Crystal, Space group, System, Method, Remark, Result, experiment
tetragonal PtNiAl₂, "I4̄m2, tetragonal", -, DFT-PBEsol, -, V/N 13 Å3/atom, -
cubic boron nitride (BN), "F4̄3m, cubic", strained +0.75% in shear between [110] and [001], GFN1-xTB (tight binding), -, calculated band gap 9.7 eV, "unstrained BN (zincblende, F-43m): band gap = 6.4 eV (300 K)"
Ga2AlNSb2, P3m1, -, DFT (LDA), without LO-TO splitting, highest Γ-point phonon frequency 589 cm^-1, -
In3AlN3Sb, P3m1, -, HISS, without LO-TO splitting, highest Γ-point phonon frequency 733 cm^-1, -
tetragonal V₄WRu, "P4/mmm, tetragonal", -, DFT-PBEsol, without LO-TO splitting, highest Γ-point phonon frequency 335 cm^-1, -
In2Al3P2Sb3, R3m, -, PET-OMat-S (machine-learned potential), -, Hill shear modulus 27.08 GPa; VRH Young's modulus 68.95 GPa; single-crystal elastic constant C11 88.56 GPa; single-crystal elastic constant C12 31.99 GPa; single-crystal elastic constant C13 27.64 GPa; single-crystal elastic constant C33 104.6 GPa, -
VWAgPt, Pmmm, -, HSE12s, without LO-TO splitting, highest Γ-point phonon frequency 233 cm^-1, -
hexagonal Zr₃Hf₃Ge₂Si, "P6̄2m, hexagonal", -, DFT-r2SCAN, -, N(E) within ~0.4 eV of E_F 0.545 states/eV per atom; ω_max(Γ) of the simulation cell 423.0 cm^-1, -
orthorhombic RbAuS, "Cmcm, orthorhombic", -, DFT-HSE06, -, calculated band gap 2.8 eV, -
tetragonal Co₂Ni₄In₂BC, "I4/mmm, tetragonal", constrained to the Ir₂Ni₄In₂BC lattice, optB86b-vdW, -, N(E) within ~0.2 eV of E_F 0.629 states/eV per atom; DOS spin polarization near E_F -14.06 %; maximum site-projected spin moment 0.819 μB, -
trigonal InCdVBr₆, "P312, trigonal", -, SevenNet-l3i5 (machine-learned potential), -, single-crystal elastic constant C44 6.88 GPa; Poisson's ratio (Hill) 0.308; longitudinal acoustic velocity (polycrystalline average) 2.437 km s⁻¹; transverse wave speed c_T in a polycrystalline solid 1.283 km s⁻¹; Θ_D (elastic) 133.3 K, -
monoclinic lanthanum tungsten nitride (LaWN₃), "P2₁/m, monoclinic", constrained to the YWN₃ lattice, rev-vdW-DF2, -, calculated direct band gap 1.258 eV, unstrained LaWN3 (R3c): smallest direct gap = 2.2 eV (powder)
tetragonal ZnSc₂Hf, "P4/mmm, tetragonal", -, DFT-PBEsol, without LO-TO splitting, highest Γ-point phonon frequency 197 cm^-1, -
orthorhombic ordered Ga₀.₅Al₀.₅As₀.₇₅P₀.₂₅, "Fmm2, orthorhombic", -, r²SCAN0, -, calculated direct band gap 2.961 eV, -
Be2CdSe2Te, Cmc21, -, DFT-HSE06, -, calculated direct band gap 2.703 eV, -
SiSe2, Ibam, at 6 GPa, HSE06+D3(BJ), without LO-TO splitting, highest Γ-point phonon frequency 537 cm^-1, "SiSe2 (bulk chain structure of edge-sharing tetrahedra, Ibam) at ambient pressure: highest zone-centre phonon = 515 cm⁻¹ (Raman)"